First-principles data

Task: estimate the r2SCAN+U result for orthorhombic manganese selenite (MnSeO3) (space group Ima2).
Answer: volume 16 Å³ per atom
In the lab, MnSeO3 (P21/c) shows a volume of 14.35 Å³/atom (293 K, diffraction).

Q: What does r2SCAN+rVV10 give for β-hafnium nitride iodide?
A: The volume is 21 Å³ per atom.

Q: What does r²SCAN give for cubic Ag2SbF6 (space group F-43m) (spin-paired calculation)?
A: The volume is 20 Å³ per atom.

Q: What does GGA-PBE give for RbSrVO4 (space group Cmcm)?
A: The volume is 18 Å³ per atom.

Task: estimate the r2SCAN+rVV10 result for CuZnI3 (space group C2221).
Answer: volume 32 Å³ per atom

Q: What does r²SCAN give for tetragonal La4Nb2N7 (space group P4/mmm)?
A: The volume is 16 Å³ per atom.

Q: What does r2SCAN+U give for trigonal FeScIrO6 (space group P312)?
A: The volume is 11 Å³ per atom.

Q: What does GGA-PBE give for hexagonal LiGaSn (space group P63mc)?
A: The volume is 22 Å³ per atom.